## KRb3Sr4Bi4 [#107], +2.4% biaxial strain in the (001) plane
HSE06 results
calculated smallest valence-to-conduction band gap at the same k-point: 1.253 eV
strain-induced change in total energy: 3.404 meV atom⁻¹
half-trace of the in-plane stress tensor (compression negative): 0.454 GPa

## YLu3Ni4Sb4 [#215]
r²SCAN+rVV10 results
calculated bandgap: 0.32 eV

## CoPtBr6 [#148]
HSE06 results
magnetic moment per atom: 0.38 μB per atom

## ZnRhF6 [#148], +2.4% biaxial strain in the (0001) plane
HISS results
magnetic moment per atom: 0.12 μB per atom

## Mg4Te3Se [#215]
r2SCAN results
polycrystalline transverse sound velocity: 2.004 km s⁻¹
θ_D^el: 211.7 K

## BaLaZn2Si2 [#164]
HSE06 results
remark: without LO-TO splitting
highest optical phonon frequency at Γ: 301 cm-1

## Cu2Ga2SeSTe2 [#5]
HISS results
orientationally averaged effective hole mass (harmonic average): 0.288 m₀
G_VRH: 31.63 GPa
Young's modulus (Voigt–Reuss–Hill average): 81.20 GPa
highest zone-center phonon frequency of the computed cell: 328.6 cm-1
mixing energy relative to CuGaSTe and CuGaSeTe in the I212121 structure: -1.268 meV atom⁻¹
isotropic Poisson ratio (VRH): 0.284

## BeZnS2 [#160], +1.6% biaxial strain in the (0001) plane
r2SCAN results
out-of-plane strain ε_⊥ for the (0001) orientation: -0.779 %

## Nb3Mo3Ge2Si [#189]
SevenNet-0 (machine-learned potential) results
remark: without LO-TO splitting
highest optical phonon frequency at Γ: 370 cm-1

## Ga2In5As2Sb5 [#160]
PBEsol results
calculated bandgap: 0.00 eV

## Pt2IBr3 [#1], -2% biaxial strain in the (001) plane
r2SCAN results
unit-cell edge length a: 6.223 angstrom
cell parameter along the b axis: 6.606 angstrom
cell length c: 8.985 angstrom
mass density: 6.966 g/cc
mean nearest-neighbor separation: 2.469 angstrom
distance from iodine to the closest atom in its first coordination shell: 2.566 angstrom

## CaCdAgIn [#216]
PBEsol results
E_form: -0.31 eV/atom

## SnHf2SiO8 [P2/m]
PBEsol results
volume: 11.3 Å^3/atom

## Na2Li2SnO4 [C2/m], -1.5% uniaxial strain along [100]
PBEsol results
low-frequency dielectric constant: 7.7

## Ca2MgNSb [P4/mmm]
LDA results
volume: 19.7 Å^3/atom

## Au5Sn [C2/m]
r2SCAN results
volume: 18.4 Å^3/atom
lab value: Au5Sn (R32): volume 17.88 Å³/atom (diffraction)